Simulation summary

DFT (PBEsol) run on CsCl-type thallium bromide finished: volume per atom = 30.0 Å³ per atom [experiment: volume = 31.52 Å³/atom (diffraction)]
DFT-LDA run on CdAl₂HfO₆ (P3̄m1, no. 164) finished: volume per atom = 10.9 Å³ per atom
DFT (PBE) run on Al₄ZrC₄ (P3̄m1, no. 164), uniaxial [11̄00] strain of +2% finished: volume per atom = 12.1 Å³ per atom
non-SCC DFTB (tight binding) run on SiO2 (P6522), +1.5% uniaxial strain along [0001] finished: volume per atom = 17.3 Å³ per atom [experiment: unstrained SiO2 (P3121): volume = 12.56 Å³/atom (diffraction)]
DFT (PBEsol) run on NbHg (Pmma) finished: volume per atom = 18.4 Å³ per atom
DFT-LDA run on NbVO₄ (P6̄m2, no. 187) finished: volume per atom = 10.9 Å³ per atom
DFT-LDA run on Al2PBr (R-3m) finished: volume per atom = 19.6 Å³ per atom
DFT (PBEsol) run on LiAgZn₂ (Fm3̄m, no. 225) finished: volume per atom = 14.5 Å³ per atom
DFT (PBEsol) run on HfTiSi₂ (Pmn2₁, no. 31) finished: volume per atom = 15.7 Å³ per atom
PET-OMat-S (machine-learned potential) run on YB₁₂ (yttrium dodecaboride) (Fm3̄m, no. 225) finished: volume per atom = 8.1 Å³ per atom [experiment: volume = 8.11 Å³/atom (diffraction)]
CHGNet 0.3.0 (machine-learned potential) run on Cd3S2Te (P3m1) finished: volume per atom = 29.2 Å³ per atom
PET-OMat-S (machine-learned potential) run on CoSi (cobalt monosilicide) (P6₃/mmc, no. 194) finished: volume per atom = 12.5 Å³ per atom
DFT (PBE) run on Sc₂AlP₃ (Immm, no. 71) finished: volume per atom = 18.1 Å³ per atom
DFT (PBE) run on Ni5CuSb2 (Amm2) finished: volume per atom = 13.3 Å³ per atom
DFT (PBEsol) run on Ru₄PdNi₃Si₄ (Pm, no. 6) finished: volume per atom = 12.2 Å³ per atom
PET-OMAD-S (machine-learned potential) run on Ga₃AlO₆ (Cm, no. 8), biaxially strained by -0.75% in the (010) plane finished: volume per atom = 10.2 Å³ per atom